When MnAu5 (Pmmn, no. 59) (-2.4% isotropic strain within the (100) plane) is calculated with PBEsol+DMFT, the calculated band gap is 0.00 eV.

We ran SCAN on Ni2In3 (P-3m1) (-1.2% uniaxial strain along [0001]) and found that its calculated band gap is 0.00 eV.

We ran DFT-PBEsol on LuYIn6 (P4/mmm, no. 123) and found that its cell volume per atom is 23.5 A^3/atom.

We ran DFT-PBEsol on Mn3Fe2Pt (P3m1, no. 156) (remark: not the ground state; doubtful) and found that its transverse acoustic velocity v_T in polycrystalline form is 3.495 km/s and its Debye temperature Θ_D from the average sound velocity is 513.3 K.

We ran DFT-PBEsol on BaNb2O6 (Pbcn, no. 60) and found that its cell volume per atom is 14.4 A^3/atom. As measured, BaNb2O6 (P21/c) has a volume of 13.86 Å³/atom (diffraction).

We ran rSCAN on Ga5P2As2Sb (R3m) (remark: doubtful: the gap is so narrow that the bands may be crossed or inverted) and found that its calculated band gap is 0.07 eV.

When Mn3CoNi12 (P4/mmm, no. 123) is calculated with DFT-r2SCAN, the cell volume per atom is 11.1 A^3/atom.

We ran PBEsol+DMFT on Mn3Co3Ni2 (Immm, no. 71) and found that its highest long-lived on-site d-electron moment in the paramagnetic (PM) phase is 3.140 μ_B and its largest unscreened (instantaneous) d-shell local moment is 3.398 μ_B.

When CsLiZrF6 (P312, no. 149) (+3% isotropic strain within the (0001) plane) is calculated with GW (G0W0@r2SCAN), the calculated band gap is 10.77 eV.

We ran DFT-PBEsol on ordered AlP0.4As0.6 (I-4m2, no. 119) and found that its C13 is 59.05 GPa, its C33 is 114.4 GPa, its C44 is 54.16 GPa, its ν_VRH is 0.272, its Vickers hardness H_V from an empirical formula is 6.318 GPa and its speed of sound (longitudinal, polycrystalline) is 6.469 km/s.

When MgTi3Ir2NiIn2 (Amm2, no. 38) is calculated with DFT-r2SCAN, the Debye temperature Θ_D from the average sound velocity is 333.4 K.

We ran HSE06+D3(BJ) on SnV2S5Te (P3m1, no. 156) (+1% isotropic strain within the (0001) plane) and found that its electronic density of states near the Fermi level (within about 0.2 eV) is 0.062 states/eV per atom, its degree of spin polarisation around E_F is 78.34 % and its maximum spin magnetic moment on a single atom is 1.392 μ_B.